Calculated properties

PBEsol predicts that TaC (space group P-62m) has a volume of 11.9 Å³ per atom. When TaC (Fm-3m) is measured, the volume is 11.04 Å³/atom (diffraction).
r2SCAN gives Ni3Pt5Si4 (space group No. 5) a density of 12.26 g/cm³, a mean distance to the nearest neighbour of 2.359 Å, a lattice constant a of 7.737 Å, a lattice constant b of 11.37 Å, a lattice constant c of 5.467 Å and a β of the conventional cell of 134.6 °.
HSE06 gives CoCuSn6 (space group No. 148) a formation energy of 0.20 eV per atom.
r2SCAN predicts that Ir7RhNi2 (space group No. 156) has a volume of 13.6 Å³ per atom.
MS1 gives Mo3Te4 (space group R-3) a volume of 25.5 Å³ per atom. As measured, it has a volume of 24.94 Å³/atom (293 K, diffraction).
SevenNet-0 (machine-learned potential) predicts that ScTaC2 (space group Pmmn) (-1% uniaxial strain along [100]) has a volume of 11.9 Å³ per atom.
PBEsol gives Hg4SSe2Te (space group R3m) a volume of 29.4 Å³ per atom.
DD-r2SCANH gives Ge3Si3N8 (space group No. 146) (ε_biax = +0.75% in the (0001) plane) a calculated band gap of 5.01 eV.
HSE06+BSE gives ScInSi2O7 (space group No. 74) (ε_biax = -2% in the (001) plane) a binding energy of the lowest direct exciton of 0.581 eV and a refractive index at 589 nm with excitons of 2.033.
HSE06+BSE gives lanthanum zirconate pyrochlore (ε_biax = +2% in the (001) plane) (remark: doubtful) a binding energy of the lowest direct exciton of 0.441 eV and a refractive index at 589 nm with excitons of 2.143.
HSE06@PBE gives Mg2ZnO3 (space group No. 139) a calculated band gap of 4.33 eV.
r2SCAN predicts that Ta2WN3 (space group P3) (-1.5% biaxial strain in the (0001) plane) has a calculated band gap of 0.00 eV.
HSEsol+SOC predicts that Nb3Mo3PbGe (space group No. 146) (+1% axial strain in the [0001] direction) has a calculated band gap of 0.00 eV.
rVV10 predicts that PdNb2Se6 (space group No. 12) (ε_biax = -0.5% in the (100) plane) has a volume of 22.8 Å³ per atom.
HSE06 gives Ti4Rh4AsP3 (space group No. 215) a formation energy of -1.21 eV per atom.
PBEsol gives Al3Ga3S6TeSe2 (space group Cm) a mean electron effective mass of 0.21 electron masses.
r2SCAN gives FePd5Sb (space group No. 123) (remark: doubtful: it includes the strain energy of another functional's geometry) a formation energy of -0.29 eV per atom.
CAM-B3LYP gives SrRhO6Cl (space group No. 149) a calculated smallest direct gap of 6.841 eV.
PET-OMat-S (machine-learned potential) predicts that ZrMg2Ga (space group No. 139) has a volume of 20.7 Å³ per atom.
HSE06 predicts that LaNiSb (space group No. 194) has a formation energy of -1.05 eV per atom.
HSE06 gives NbCu3Al (space group No. 63) a density of states within about 0.2 eV of the Fermi level of 0.362 states/eV per atom.
PBEsol gives K2GaH5 (space group P4/mmm) a hole mass (harmonic mean over directions) of 0.650 m_e, a shear modulus (Hill average) of 15.29 GPa, a Young's modulus (Hill average) of 37.11 GPa, an elastic constant C11 of 42.45 GPa and an elastic constant C12 of 1.40 GPa.
MN15 predicts that TiSn2O6 (space group P312) has a calculated band gap of 6.04 eV.
r2SCAN predicts that Pd3Al (space group Pm-3m) has a bulk modulus of 184 GPa.
MACE-MPA-0+D3(BJ) (machine-learned potential) gives C3H6NSb (space group No. 15) (remark: without LO-TO splitting) a highest zone-center phonon frequency of 3128 cm⁻¹.
PBEsol gives Ba3SrNb2O9 (space group No. 194) (ε_biax = +3% in the (0001) plane) a volume of 16.9 Å³ per atom. Experimentally, unstrained Ba3SrNb2O9 (P63/mmc) has a volume of 16.33 Å³/atom (diffraction).
PBEsol+D3(BJ) gives LaSO (space group No. 64) (ε_biax = -2.4% in the (010) plane) an energy relative to the unstrained cell of 12.19 meV/atom and a mean in-plane stress, positive in tension of -4.529 GPa.
GFN1-xTB (tight binding) predicts that Mo3VS8 (space group No. 63) (remark: doubtful: it relaxed to a cell whose proportions differ from the given one's by over 8%) has a volume of 17.0 Å³ per atom.
PBEsol predicts that U4ReOsAl6 (space group P-3m1) (+4.5% uniaxial strain along [0001]) has a lattice constant a of 5.152 Å, a lattice constant c of 9.386 Å, a density of 11.47 g/cm³, a mean distance to the nearest neighbour of 2.749 Å, a shortest distance from Os to its first shell of neighbours of 2.769 Å and a longest distance from Os to its first shell of neighbours of 2.999 Å.
PBEsol predicts that BaScRhO6 (space group No. 163) (ε_biax = -2% in the (0001) plane) (remark: doubtful) has a volume of 15.1 Å³ per atom.
TASK gives chalcopyrite silver gallium telluride (+1% axial strain in the [110] direction) a calculated smallest direct gap of 1.198 eV. Experiment gives unstrained AgGaTe2 (chalcopyrite, I-42d) a band gap of 1.31 eV (300 K, direct).
rev-vdW-DF2 predicts that ScBr2I (space group No. 12) has a lowest optical phonon at the zone centre (negative if imaginary) of 41.75 cm⁻¹.